Simulation summary

formula  space group  system  experiment  theory  result
Hf5Ga2C3  C2/m  neutral vacancy on the Ga sublattice, supercell size: 30 atoms  -  r2SCAN+D3(BJ)  DOS within ~0.4 eV of EF 0.319 states/eV per atom
Sr8Ag  I4/mmm  (001) surface, 6.6 Å film  -  DFT (PBEsol)  specific surface energy 0.40 J m-2
Y6Ru5Ag  Immm  -  -  r2SCAN+D3(BJ)+SOC  DOS within ~0.4 eV of EF 0.576 states/eV per atom
Sr2MnGaO5  Ima2  -  a = 16.124, b = 5.563, c = 5.403 Å (diffraction, on the paper's own axes)  r2SCAN meta-GGA  unit-cell edge length a 15.95 Å; length of lattice vector b 5.576 Å; c lattice constant 5.407 Å